Formula & Symmetry & Case & Functional & Remark & Calculated band gap [eV] & experiment \\
\hline
VNb5N3 & Cm & - & DFT-LDA & - & 0.00 & - \\
intermetallic NbNi$_{2}$Cu & I4/mmm & - & DFT (PBEsol) & - & 0.00 & - \\
intermetallic NbRu$_{3}$RhAl$_{3}$ & Amm2 & - & HSE06 hybrid DFT & - & 0.00 & - \\
lithium silver fluoride LiAg$_{4}$F$_{5}$ & I4/m & - & HSE06 hybrid DFT & doubtful: this method may have relaxed the cell to another structure than the given one & 1.79 & - \\
BiCd$_{2}$Ba$_{4}$AsSb$_{2}$ & Pm & - & HSE06 hybrid DFT & - & 0.79 & - \\
KIrS2 & R3m & - & MS0 & - & 1.57 & - \\
lithium thallium ruthenium hydride LiTlRuH$_{6}$ & P312 & - & WC & - & 1.05 & - \\
titanium niobium tantalum carbide TiNb$_{2}$TaC$_{4}$ & Pmm2 & - & HSE06 hybrid DFT & - & 0.00 & - \\
W$_{3}$Ta$_{2}$CN$_{4}$ & P-6m2 & lattice parameters set to Ta$_{2}$Nb$_{3}$CN$_{4}$ values & HSE06 hybrid DFT & - & 0.00 & - \\
RaLi$_{2}$GeSe$_{4}$ & I-42m & (001) biaxial strain, ε = +1.6% & B3PW91 & - & 2.84 & - \\
Fr2RhF5 & P4/mmm & -3% biaxial strain in the (001) plane, other dimensions held & DFT-LDA & - & 0.00 & - \\
In$_{3}$Hg$_{3}$As$_{2}$PSe$_{3}$ & Cm & (010) biaxial strain, ε = +4.5% & r2SCAN meta-GGA & - & 0.00 & - \\
InSbGeTe4 & R3m & -2% biaxial strain in the (0001) plane & rVV10 & - & 0.00 & - \\
Ga$_{3}$Zn$_{3}$Te$_{2}$SeI$_{3}$ & P31m & - & HSE06+D3 & - & 1.92 & - \\
Ge$_{3}$S$_{4}$Se$_{2}$ & P3m1 & - & LAK & - & 0.50 & - \\
ordered Ge$_{0.625}$Si$_{0.375}$ & Cm & (010) biaxial strain, ε = +2% & GFN1-xTB (tight binding) & - & 0.20 & - \\
chromium indium boride Cr$_{2}$InB & P6$_{3}$/mmc & - & PBEsol+SOC & - & 0.00 & - \\
intermetallic MoRuNi$_{2}$ & C2/m & - & vdW-DF & - & 0.00 & - \\
anti-K2NiF4-type Ca$_{4}$As$_{2}$O & - & lattice parameters set to Ca$_{4}$P$_{2}$O values & HSE06 hybrid DFT & - & 1.85 & - \\
intermetallic Ca$_{3}$Al$_{4}$Ga$_{2}$ & P-62m & - & HISS & - & 0.00 & - \\
intermetallic HfCuAg$_{3}$Zn & R3m & - & WC & - & 0.00 & - \\
intermetallic CuSnBi & F-43m & under 3 GPa pressure & SG4 & - & 0.00 & - \\
Sr$_{4}$GeTeI$_{2}$ & P2/m & - & HISS & - & 0.78 & - \\
ordered In$_{0.5}$Ga$_{0.5}$Sb & Cm & - & M05 & - & 0.92 & In0.5Ga0.5Sb (alloy, F-43m): band gap = 0.34 eV \\
monoclinic HfO2 & P21/c & - & DFT-LDA & - & 3.85 & band gap = 5.7 eV (monoclinic) \\
barium zirconium oxide BaZrO$_{3}$ & I4/mcm & (001) biaxial strain, ε = +1.5% & DSH & - & 5.84 & unstrained BaZrO3 (cubic perovskite, Pm-3m): band gap = 5.3 eV \\
ZrCdGeO$_{5}$ & C2/c & - & r2SCAN meta-GGA & - & 3.23 & - \\
ordered ZnGa$_{0.5}$Al$_{0.5}$ & C2/m & - & rMS-RPBEl & - & 0.00 & - \\
potassium calcium scandium fluoride KCaScF$_{6}$ & P-6 & - & HSE06 hybrid DFT & - & 8.50 & - \\
intermetallic Cs$_{3}$KBeBi$_{2}$ & R3m & - & HSE06 hybrid DFT & - & 1.14 & - \\
lanthanum lutetium niobium oxide LaLuNb$_{2}$O$_{8}$ & Cm & (001) biaxial strain, ε = -1% & HSE06 hybrid DFT & - & 4.43 & - \\
In4GaN5 & R-3m & on the lattice of Sc4GaN5 & CAM-B3LYP & - & 4.97 & Ga0.2In0.8N (alloy, P63mc): band gap = 0.98 eV (film, 10 K, photoluminescence) \\